First-principles data

Zn2STe (P-4m2) by PBE+D4 -> mean atomic volume 23.8 Å³ per atom
GaAl₅N₆(101̄0) (#157), 9.4 Å thick by HSE06@PBE -> calculated band gap 4.12 eV
AlGa3N2P2 (Pm) by PBEsol -> highest Γ-point phonon frequency of the simulation cell 580.3 cm-1, excess enthalpy over a mechanical mixture of Pmn21 Ga₂NP and Pmn21 Al₂NP -31.69 meV atom⁻¹
ordered Cd₀.₈Hg₀.₂Te (#160) by PBEsol -> formation energy -0.33 eV per atom
rock-salt HfC (Fm-3m), (110) surface, 4.9 Å film by LDA (VWN) -> density of electronic states g(E) within roughly 0.2 eV on either side of the Fermi level 0.487 states/eV per atom
β-GaN by r2SCAN -> arithmetic mean of the Voigt and Reuss shear moduli 112.7 GPa, modulus of elasticity (Hill average) 283.8 GPa, C11 284.5 GPa, C12 152.8 GPa, C44 161.4 GPa, Voigt-Reuss-Hill Poisson ratio ν_VRH 0.260; vs lab value: C11 = 285 GPa (4.7 K, picosecond acoustics); GaN (F-43m): Young's modulus = 293 GPa (film, Berkovich nanoindentation), C12 = 149 GPa (film, 515 nm, 295 K, surface Brillouin scattering), C44 = 157.7 GPa (film, 515 nm, 295 K, surface Brillouin scattering); GaN (P63mc): Poisson's ratio = 0.18 (single crystal, 298 K); GaN (hexagonal, P63mc): shear modulus = 121 GPa (Voigt average of measured single-crystal stiffnesses)
ordered Hf₀.₅Zr₀.₅N (#187), neutral H at an interstitial site (Hᵢ), 36-atom supercell, referenced to the pure elements by PBE -> defect formation enthalpy ΔHf 0.52 eV
ordered In₀.₂Ga₀.₈P(100) (#44), 7.9 Å thick by HSE06@PBE -> calculated band gap 1.97 eV